DFT results

Ga<sub>2</sub>InN<sub>3</sub> in Imm2 | GGA-PBEsol | maximum first-shell N–neighbour separation r<sub>max</sub>: 2.153 Å
Br<sub>6</sub>KPb<sub>2</sub>Tl in R3 | r2SCAN meta-GGA | frequency of the lowest Γ-point optical mode (negative values denote imaginary frequencies): 32.15 1/cm
CSi in P-6m2, at 3 GPa | GFN1-xTB (tight binding) | calculated electronic band gap: 1.83 eV; vs observed: CSi (α, P63mc) at ambient pressure: band gap = 3.0 eV (300 K, indirect)
Ga<sub>2</sub>GeN<sub>4</sub>Zn in Pmm2 | TASK | calculated electronic band gap: 1.33 eV; vs observed: Ga2GeN4Zn (alloy, P63mc): band gap = 3.02 eV
Ru<sub>2</sub>SiV in Fm-3m, at 10 GPa | vdW-DF-cx (remark: not the ground state) | magnetization M: 0.18 μB per atom
C<sub>2</sub>CrMoTaV in P4mm, +1% uniaxial strain along [110] | r2SCAN meta-GGA | mean lateral strain ε<sub>lat</sub>: -0.175 %
Ga<sub>2</sub>Se<sub>4</sub>Zn in I-42m, on the lattice of ZnIn2Se4 | r2SCAN+rVV10 | calculated electronic band gap: 1.12 eV; vs observed: unstrained Ga2Se4Zn (defective stannite, I-42m): band gap = 2.32 eV (single crystal, 298 K, optical absorption)
RbInO2 in R3m | MACE-MPA-0 (machine-learned potential) | atomic volume: 16.4 Å3/atom